DFT results

vdW-DF-C09 gives trigonal InAlN2 in P3m1 a calculated minimum direct band gap of 0.925 eV. In experiments on Al0.5In0.5N (alloy, wurtzite, P63mc), the optical gap is 2.56 eV (film, sputtered on sapphire, degenerate n-type 10^20-10^21 cm-3, Burstein-Moss shifted).
PBE gives cadmium(II) telluride (CdTe) a calculated minimum direct band gap of 0.586 eV. In experiments on it, the band gap is 1.5 eV (zinc blende).
LDA predicts that monoclinic AlB2N3 in Cm has a calculated minimum direct band gap of 2.884 eV.
LDA gives rhombohedral titanium(IV) oxide (TiO2) in R32 (on the lattice of SnO2) a calculated minimum direct band gap of 3.307 eV. Measurements on unstrained TiO2 (anatase, I41/amd) find a smallest direct gap of 3.5 eV.
PBE+D3 predicts that monoclinic MgCdZn2O4 in Pm (+2% uniaxial strain along [001]) has a calculated minimum direct band gap of 0.727 eV.
GW (G0W0@LDA) predicts that cubic strontium hafnium oxide in Pm-3m has a calculated minimum direct band gap of 6.113 eV. Measurements on SrHfO3 (Pnma) find a band gap of 6.1 eV (film, spectroscopic ellipsometry).
PBEsol gives trigonal Hg2SeTe in P3m1 (-2.4% uniaxial strain along [11-20]) (remark: doubtful: the gap is so narrow that the bands may be crossed or inverted) a calculated minimum direct band gap of 0.020 eV.
HSE06 predicts that cuprite (red copper oxide) (+4.5% uniaxial strain along [110], other dimensions held) has a calculated minimum direct band gap of 1.912 eV. Experimentally, unstrained Cu2O (Pn-3m) has a band gap of 2.0 eV (0 K).